Calculated properties

crystal, space group, case, method, remark, result, lab value
NiSi2, P4/mmm, -, DFT (PBEsol), -, volume per atom 13 A^3/atom, NiSi2 (Fm-3m): volume = 13.17 Å³/atom (diffraction)
WCrCN, I-4m2, at 4 GPa, DFT (PBEsol), -, magnetization M 0.5 μ_B/atom, -
CoNi2Cu, Cmmm, -, DFT (PBE), -, magnetization M 0.7 μ_B/atom, -
LiNO3, R-3c, -, DFT (r2SCAN), doubtful, reciprocal of the direction-averaged inverse hole effective mass 3.656 m₀, -
H2Mg2SiO5, Imm2, "(001) biaxial strain, ε = +1%", DFT (PBEsol), -, energy difference ΔE with respect to the unstrained lattice 0.879 meV atom⁻¹; mean in-plane stress σ_∥ (positive = tensile) 1.421 GPa, -
Al3PAsSb, Cm, -, DFT (PBE), -, volume per atom 25 A^3/atom, -
BaSrHf2O6, P4/mmm, at p = 10 GPa, HSEsol, -, calculated band gap 5.1 eV, -
Zr3HfO8, Pmm2, +3% uniaxial deformation along [001], DFT (r2SCAN), -, cell length a 3.583 Å; unit cell dimension b 7.162 Å; lattice constant c 5.369 Å; ρ 6.992 g/cm^3; mean nearest-neighbor separation 2.056 Å; shortest O–neighbor distance in the first coordination shell 2.046 Å, -
Sc2GaAl3N6, Cm, "(100) biaxial strain, ε = -1%", DFT (PBE), -, reciprocal of the direction-averaged inverse hole effective mass 0.382 m₀; energy difference ΔE with respect to the unstrained lattice 3.314 meV atom⁻¹; mean in-plane stress σ_∥ (positive = tensile) -5.297 GPa, -
Tl3MnF6, R-3, -, PBE+U, -, magnetization M 0.4 μ_B/atom, -
InSbSe3, R3m, +1.5% biaxial strain in the (0001) plane, MACE-MPA-0+D3(BJ) (machine-learned potential), -, energy difference ΔE with respect to the unstrained lattice 3.203 meV atom⁻¹; mean in-plane stress σ_∥ (positive = tensile) 1.313 GPa, -
SnSe, -, "freestanding sheet, biaxial in-plane strain ε = +1.5%", hybrid DFT (HSE06), -, calculated band gap 1.3 eV, -
Ta5TiC6, C2/m, -, PET-MAD-S 1.6 (machine-learned potential), -, lowest optical-branch frequency at the BZ center (negative for an imaginary mode) 85.77 cm-1, -
TiTaWMo, Cmm2, -0.8% biaxial strain in the (010) plane, EAM (force field), -, energy difference ΔE with respect to the unstrained lattice 2.542 meV atom⁻¹; mean in-plane stress σ_∥ (positive = tensile) -3.074 GPa, -
NiO8I2, -, freestanding sheet, HSEsol, -, ionization potential 9.7 eV, -
rock-salt AgBr, -, "(111) biaxial strain, ε = -0.5%", DFT (r2SCAN), -, calculated min. direct gap 3.179 eV, "unstrained AgBr (phase not stated): smallest direct gap = 4.44 eV (4.2 K, exciton peak plus binding energy, optical absorption)"
TiN, -, "(001) biaxial strain, ε = +0.75%", MEAM (force field), -, energy difference ΔE with respect to the unstrained lattice 2.262 meV atom⁻¹; mean in-plane stress σ_∥ (positive = tensile) 4.941 GPa, -
PdMg3, Pm-3m, -, DFT (PBEsol), -, DOS within ~0.2 eV of E_F 0.322 states/eV per atom; mean Fermi velocity ⟨v_F⟩ 9.935 10⁵ m/s; G_Hill 31.36 GPa; Young's modulus (Voigt–Reuss–Hill average) 81.44 GPa; C11 84.03 GPa; C12 58.95 GPa, -
CuNiSeTe, R3m, at p = 8 GPa, DFT (PBE), -, DOS within ~0.2 eV of E_F 0.579 states/eV per atom; mean Fermi velocity ⟨v_F⟩ 5.766 10⁵ m/s, -
ScAlO3, I4/mcm, in the YAlO3 lattice, MS2, -, calculated band gap 2.8 eV, -
SrPbRu2O6, I-42m, "(001) biaxial strain, ε = -0.5%", MACE-MPA-0 (machine-learned potential), -, energy difference ΔE with respect to the unstrained lattice 0.276 meV atom⁻¹; mean in-plane stress σ_∥ (positive = tensile) -0.695 GPa, -
Ba2In2O5, Ima2, -, DFT (PBE), -, cell length a 16.84 Å; unit cell dimension b 6.221 Å; lattice constant c 6.045 Å; ρ 6.127 g/cm^3; mean nearest-neighbor separation 2.238 Å; shortest Ba–neighbor distance in the first coordination shell 2.666 Å, "a = 16.754, b = 6.105, c = 5.973 Å (diffraction, on the paper's own axes)"
Yb, Fm-3m, -, DFT (r2SCAN), -, volume per atom 39 A^3/atom, volume = 41.28 Å³/atom (diffraction)
CeAlSn, I41md, -, PET-OMat-S (machine-learned potential), -, formation energy from the elements -0.4 eV per atom, -
MoTaW2N4, P2/m, at p = 2.5 GPa, DFT (PBE), -, volume per atom 10 A^3/atom, -
InY2AlN4, P3m1, -, GW (G0W0@PBE), -, calculated min. direct gap 1.837 eV, -
BaAuInAs2, P3m1, -, MACE-MPA-0 (machine-learned potential), -, formation energy from the elements -0.6 eV per atom, -
YFe2, P63/mmc, -, SevenNet-l3i5 (machine-learned potential), -, C44 30.26 GPa, -
InAlBN3, Cm, -, HSE06@PBE, -, calculated band gap 2.9 eV, -
Bi2GaTlO6, P-6m2, -, SevenNet-0+D3(BJ) (machine-learned potential), -, lowest optical-branch frequency at the BZ center (negative for an imaginary mode) 25.19 cm-1, -
Au2CuIn, P4/mmm, "biaxially strained by +3% in the (001) plane, cell otherwise fixed", DFT (PBE), doubtful, energy difference ΔE with respect to the unstrained lattice 18.45 meV atom⁻¹, -
Mo4S6SeTe, Pm, at p = 2 GPa, HSE06@PBE, -, calculated band gap 0.9 eV, -